DFT results

compound  system  functional  result  measured
calciotantite (CaTa4O11)  using the r²SCAN-relaxed structure  HSE06 with spin-orbit coupling  calculated electronic band gap 4.93 eV  band gap = 4.5 eV (optical transmission)
CdI2-type CoBr2  -  LDA  heat of formation -0.23 eV atom⁻¹  formation enthalpy = -211.7 kJ/mol (298 K)